First-principles data

PW91 predicts that cubic BFe₃Ga (space group Pm3̄m) (NSP calculation) has a volume of 11.0 Å³/atom. GFN1-xTB (tight binding) gives trigonal ReS₆Se₂W₃ (space group P3m1) (remark: doubtful: it relaxed to a cell whose proportions differ from the given one's by over 8%) an elastic constant C33 of 82.63 GPa, an elastic constant C44 of 10.50 GPa and a Poisson's ratio (Hill average) of 0.287. PBE0 gives rhombohedral LaO₆Sr₂Ta (space group R3̄) a computed smallest direct gap of 6.206 eV. SevenNet-l3i5+D3(BJ) (machine-learned potential) gives monoclinic ordered Mg₀.₂₅Zn₀.₇₅Se (space group Cm) a volume of 23.6 Å³/atom. PBE gives trigonal Au₃CuSn₄ (space group P3̄m1) a lowest optical phonon at the zone centre (negative if imaginary) of 38.22 cm⁻¹. GW (G0W0 from PBE) gives trigonal ordered CuGa₀.₅In₀.₅O₂ (space group P3̄m1) a computed band gap of 1.59 eV. HSE06@PBE predicts that Al3GaN4 (space group Pm-3m) (at 3 GPa) has a computed band gap of 3.27 eV. Experimentally, Al0.75Ga0.25N (alloy, wurtzite, P63mc) has a band gap of 5.25 eV (film, 300 K, deep-UV photoluminescence). LDA gives rocksalt CPa (remark: without LO-TO splitting) a highest zone-center phonon frequency of 385 cm-1. r²SCAN gives monoclinic GeO₈TiZr₂ (space group Cm) (-3.6% biaxial strain in (010), no Poisson relaxation) a mean distance to the nearest neighbour of 1.855 Å, a shortest distance from Zr to its first shell of neighbours of 1.915 Å and a longest distance from Zr to its first shell of neighbours of 2.167 Å. PET-MAD-S 1.6 (machine-learned potential) predicts that cubic GaPb (space group Pm3̄m) has an energy relative to the I-4m2 structure of -18.16 meV/atom. r²SCAN+D3(BJ) gives hexagonal NbSSe (space group P6₃mc) (pressure: 1 GPa) a volume of 20.4 Å³/atom. PET-OMat-S+D3(BJ) (machine-learned potential) gives rhombohedral CaHgMg₂O₄ (space group R3m) (pressure: 20 GPa) a volume of 10.4 Å³/atom. PBE predicts that orthorhombic BaK₂Si₄ (space group Ima2) (ε_[010] = +0.8%, uniaxial) has a computed band gap of 1.18 eV. PBEsol predicts that tetragonal ordered In₀.₄Ga₀.₄Al₀.₂N (space group I4̄m2) has a mean electron effective mass of 0.11 m_e. PBE gives tetragonal PbSi₃ (space group P4̄m2) (in the SnSi₃ lattice) a density of states within about 0.2 eV of the Fermi level of 0.057 states/eV per atom. MACE-MPA-0 (machine-learned potential) gives monoclinic ordered InGa₀.₅Al₀.₅S₃ (space group Cm) (remark: without LO-TO splitting) a highest zone-center phonon frequency of 357 cm-1.